Simulation summary

Ge5SnSe4Te2 in Pmm2 was studied in r2SCAN, where its crystal density equals 5.871 g cm⁻³, its unit-cell edge length a equals 3.772 Å, its unit-cell parameter b equals 11.79 Å, its lattice constant c equals 6.696 Å and its average distance from the Ge site to its 6 nearest neighbors equals 2.918 Å.
potassium lead tribromide in Pnma was studied in r2SCAN, where its crystal density equals 4.798 g cm⁻³, its nearest-neighbor distance averaged over all atoms equals 3.083 Å, its unit-cell edge length a equals 8.560 Å, its unit-cell parameter b equals 4.535 Å, its lattice constant c equals 17.33 Å and its average distance from the K site to its 9 nearest neighbors equals 3.554 Å.
Within r2SCAN, HgBa₅ in C2/m is found to have a crystal density of 4.466 g cm⁻³, a nearest-neighbor distance averaged over all atoms of 3.693 Å, a unit-cell edge length a of 15.30 Å, a unit-cell parameter b of 4.322 Å, a lattice constant c of 10.97 Å and an angle between the a and c axes of the conventional cell of 114.6 °.
Pd₉CrSc₂ in P4/mmm was studied in PBEsol, where its crystal density equals 10.20 g cm⁻³, its nearest-neighbor distance averaged over all atoms equals 2.732 Å, its unit-cell edge length a equals 3.902 Å, its lattice constant c equals 11.76 Å and its average distance from the Pd site to its 12 nearest neighbors equals 2.764 Å.
Fe₃Mo₅ in Cmmm was studied in PBEsol, where its crystal density equals 9.795 g cm⁻³, its nearest-neighbor distance averaged over all atoms equals 2.590 Å, its unit-cell edge length a equals 6.022 Å, its unit-cell parameter b equals 8.545 Å, its lattice constant c equals 4.264 Å and its average distance from the Fe site to its 8 nearest neighbors equals 2.608 Å.
Experiment gives CBr4 (C2/c) a density of 3.42 g/cm³. tetrabromomethane in Fdd2 was studied in r2SCAN+D3(BJ), where its crystal density equals 3.515 g cm⁻³, its nearest-neighbor distance averaged over all atoms equals 1.944 Å, its unit-cell edge length a equals 11.22 Å, its unit-cell parameter b equals 19.75 Å, its lattice constant c equals 5.656 Å and its avg. 1NN shell distance (Br site) equals 1.945 Å.
BiPdGd in P4₂/mmc was studied in PBEsol, where its crystal density equals 10.17 g cm⁻³ and its nearest-neighbor distance averaged over all atoms equals 2.934 Å.
In the lab, Cu2CaSi2 (I4/mmm) shows a = 4.04, c = 10 Å (ThCr2Si2 type). Cu₂CaSi₂ in I4/mmm was studied in r2SCAN, where its crystal density equals 4.609 g cm⁻³, its nearest-neighbor distance averaged over all atoms equals 2.525 Å, its unit-cell edge length a equals 4.045 Å, its lattice constant c equals 9.836 Å and its average distance from the Cu site to its 4 nearest neighbors equals 2.389 Å.
Within PBEsol, Pb3Mg2S4Se in R3m is found to have a crystal density of 6.365 g cm⁻³, a nearest-neighbor distance averaged over all atoms of 2.796 Å, a unit-cell edge length a of 3.984 Å, a lattice constant c of 49.95 Å and an average distance from the Mg site to its 6 nearest neighbors of 2.706 Å.
Within r2SCAN, CuRh₄Mo in I422 is found to have a crystal density of 10.99 g cm⁻³, a nearest-neighbor distance averaged over all atoms of 2.497 Å, a unit-cell edge length a of 5.873 Å, a lattice constant c of 5.004 Å and an average distance from the Rh site to its 5 nearest neighbors of 2.549 Å.
Within r2SCAN, Mn2PtIn3 in P4/mmm is found to have a crystal density of 9.902 g cm⁻³, a nearest-neighbor distance averaged over all atoms of 2.888 Å, a unit-cell edge length a of 3.075 Å, a lattice constant c of 11.52 Å and an average distance from the Pt site to its 12 nearest neighbors of 2.931 Å.
WTiHf₂C₄ in C2/m was studied in r2SCAN, where its crystal density equals 11.75 g cm⁻³, its nearest-neighbor distance averaged over all atoms equals 2.213 Å, its unit-cell edge length a equals 10.52 Å, its unit-cell parameter b equals 3.168 Å, its lattice constant c equals 5.484 Å and its angle between the a and c axes of the conventional cell equals 100.2 °.
Within r2SCAN, Nb₄Mn in C2/m is found to have a crystal density of 8.582 g cm⁻³, a nearest-neighbor distance averaged over all atoms of 2.663 Å, a unit-cell edge length a of 12.97 Å, a unit-cell parameter b of 4.415 Å, a lattice constant c of 2.915 Å and an angle between the a and c axes of the conventional cell of 98.65 °.
When Sc2Si2O7 (Fd-3m) is measured, the density is 4.28 g/cm³ (pyrochlore) and a = 9.287 Å (powder, X-ray diffraction). Within r2SCAN, pyrochlore-type scandium pyrosilicate is found to have a crystal density of 4.261 g cm⁻³, a nearest-neighbor distance averaged over all atoms of 1.845 Å, a unit-cell edge length a of 9.301 Å and an average distance from the Si site to its 6 nearest neighbors of 1.781 Å.
Within r2SCAN, PdCoSi4 in R-3m is found to have a crystal density of 5.464 g cm⁻³, a nearest-neighbor distance averaged over all atoms of 2.325 Å, a unit-cell edge length a of 3.842 Å, a lattice constant c of 39.62 Å and an average distance from the Pd site to its 8 nearest neighbors of 2.478 Å.
Within PBEsol, LiNbRuPb in F-43m is found to have a crystal density of 10.59 g cm⁻³, a nearest-neighbor distance averaged over all atoms of 2.750 Å, a unit-cell edge length a of 6.350 Å and an average distance from the Pb site to its 8 nearest neighbors of 2.750 Å.